Simulation summary

Formula; Symmetry; Case; Method; Remark; Result; experimental value
trigonal F2NY2; P-3m1; -; r²SCAN+D4, from the optical spectrum; -; conduction-electron plasma energy 4.14 eV; -
tetragonal MgSb2; I4_122; temperature: 300; Boltzmann equation in PET-MAD, on a structure that the potential relaxed and DFT didn't; -; "coherence fraction κC/κL at 300 K (MLIP, BTE) 1.12 %; four-phonon scattering fraction for heat-carrying phonons at 300 K (BTE, MLIP) 10.5 %; phonon mean free path at 50% cumulative lattice thermal conductivity at 300 K (BTE, machine-learning potential) 66.5 nm; a-axis lattice thermal conductivity at 300 K (BTE, machine-learned potential) 3.44 W m-1 K-1; MLIP-based phonon thermal conductivity in the b direction at 300 K from Boltzmann transport theory 3.44 W m-1 K-1; lattice thermal conductivity along the c axis at 300 K (BTE, MLIP) 4.75 W m-1 K-1"; -
trigonal Al3Li3Zn5; P3m1; -; r2SCAN meta-GGA; -; "G-modulus 13 GPa; elastic modulus 35 GPa"; -
monoclinic GeSe3Si; C2/m; -; ensemble Monte Carlo (on r²SCAN's valleys corrected by HSE06); -; "electron v_avg from x = 0 to 50 nm under an applied field of 100 kV/cm 1.65 10⁷ cm/s; v_drift (electrons, F = 100 kV/cm) 1.41 10⁷ cm/s"; -
trigonal Ge2InTe; P-3m1; start: r²SCAN; G₀W₀@r²SCAN; -; "smallest direct energy gap from single-shot GW with r²SCAN orbitals and eigenvalues 0.53 eV; minimum direct gap minus fundamental gap from G0W0 on top of r2SCAN 0.04 eV"; -
tetragonal F4FeLi2; I4/mmm; -; r²SCAN+U; -; "ρ 3.34 g cm⁻³; energy above the convex hull of competing phases 69 meV/atom"; -
monoclinic PbSe4Sn3; P2_1/m; -; r²SCAN+rVV10; -; net spin moment 0.00 μB/atom; -
rhombohedral In5O8Sc; R-3m; -; r²SCAN+rVV10; -; "G-modulus 55 GPa; elastic modulus 146 GPa"; -
tetragonal Mg7NiO8; P4/mmm; -; r²SCAN+U; -; atomic volume 9.3 Å3/atom; -
ZnBe3Te4; C2; -; TASK; -; theoretical band gap 3.15 eV; -
orthorhombic AgBiO2; Pca2_1; (110) face; r²SCAN+rVV10; -; ionization energy 4.71 eV; -
hexagonal Br9K3MgTi; P6_3; -; r2SCAN meta-GGA; -; atomic volume 31.9 Å3/atom; -
monoclinic Be7MgTe8; C2; gap: HSE06, wavelength: 635, thickness: 500; r²SCAN with spin-orbit coupling, by independent particles and with the shift to HSE06's gap, at long wavelengths; -; "zero-frequency IPA refractive index n(0) including spin–orbit interaction 2.58; zero-frequency IPA birefringence including spin–orbit interaction 0.004"; -
orthorhombic MoS2Sn2; Amm2; -; vdW-DF-cx; -; atomic volume 21.4 Å3/atom; -
La9Cu4Pd5O18; P4/mmm; -; r2SCAN meta-GGA; -; heat of formation -2.21 eV atom⁻¹; -
BaMg4Cd2; P42/mnm; -; r2SCAN meta-GGA; -; net spin moment 0.00 μB/atom; -
monoclinic SSe11; C2; -; r²SCAN+rVV10; -; "phononic thermal conductivity κph parallel to the crystallographic a axis at 300 K from the BTE at the r2SCAN level 0.70 W m-1 K-1; r2SCAN lattice thermal conductivity κL in the b direction at 300 K from the phonon Boltzmann equation 0.79 W m-1 K-1; r2SCAN BTE lattice thermal conductivity along c at 300 K 2.89 W m-1 K-1; phonon MFP at 50% of cumulative κL at 300 K from the Boltzmann transport equation with r2SCAN 11.5 nm; directionally averaged lattice thermal conductivity κl at 300 K for a monoisotopic composition (Peierls–Boltzmann equation, r2SCAN) 1.47 W m-1 K-1; τ_4ph⁻¹/τ_tot⁻¹ for heat-carrying modes (r2SCAN-BTE, T = 300 K) 10.0 %"; -
monoclinic O38TiW18; C2; -; r²SCAN+U; the magnetic order is undecided; "site magnetic moment (max.) 1.03 μ_B; saturation magnetization 0.63 T; unsigned degree of spin polarisation at EF 100 %; FM stabilisation energy against the most favourable competing order 3 meV per magnetic atom"; -
CoPd2Be15; P3m1; -; r2SCAN meta-GGA; -; net spin moment 0.00 μB/atom; -
wurtzite-stannite copper cadmium germanium sulfide; Pmn2_1; -; r2SCAN meta-GGA; -; net spin moment 0.00 μB/atom; -
PbSe; I41/amd; -; r²SCAN+rVV10; -; atomic volume 28.5 Å3/atom; PbSe (Fm-3m): volume 28.71 Å³/atom (diffraction)
La5GaTi4O17; Pnnm; -; r2SCAN meta-GGA; -; net spin moment 0.00 μB/atom; -
monoclinic As6CuNaSi6; P2/m; -; r2SCAN meta-GGA; -; atomic volume 24.5 Å3/atom; -
nevskite (bismuth monoselenide); P-3m1; -; r²SCAN+rVV10; -; heat of formation -0.36 eV atom⁻¹; formation enthalpy -48.1 kJ/mol (298.15 K, direct synthesis calorimetry)